{"formula": "GaBP2", "sg": "#156", "xc": "PBEsol+D3(BJ)", "bulk modulus [GPa]": 116}
{"formula": "copper", "experiment": "bulk modulus = 140 GPa (293 K, soft)", "xc": "r2SCAN", "bulk modulus [GPa]": 163}
{"formula": "boron nitride", "sg": "#187", "experiment": "BN (zinc blende, F-43m): bulk modulus = 400 GPa (Brillouin scattering)", "xc": "rev-vdW-DF2", "bulk modulus [GPa]": 139}
{"formula": "IrSn2", "sg": "#225", "xc": "PET-OMAD-S (machine-learned potential)", "bulk modulus [GPa]": 120}
{"formula": "GeSiC2", "sg": "R3m", "xc": "PBEsol", "bulk modulus [GPa]": 182}
{"formula": "perovskite potassium trifluoromagnesate", "sg": "#221", "experiment": "bulk modulus = 75 GPa (cubic perovskite, adiabatic)", "xc": "PET-OMAD-S (machine-learned potential)", "bulk modulus [GPa]": 72}
{"formula": "NbWAl6", "sg": "#65", "xc": "PBEsol", "bulk modulus [GPa]": 144}
{"formula": "ordered K0.5Na1.5O", "sg": "#224", "xc": "PBEsol", "bulk modulus [GPa]": 42}
{"formula": "ordered Ga0.25Sc0.25In0.5N", "sg": "#166", "xc": "PET-OMAD-S (machine-learned potential)", "bulk modulus [GPa]": 188}
{"formula": "chalcopyrite AgGaSe2", "sg": "I-42d", "experiment": "bulk modulus = 65 GPa (chalcopyrite)", "xc": "PBEsol", "bulk modulus [GPa]": 60}
{"formula": "AgAl3", "sg": "#139", "xc": "EAM (force field)", "bulk modulus [GPa]": 96}
{"formula": "TlCu2Se2", "sg": "#139", "xc": "PET-OMAD-S (machine-learned potential)", "bulk modulus [GPa]": 44}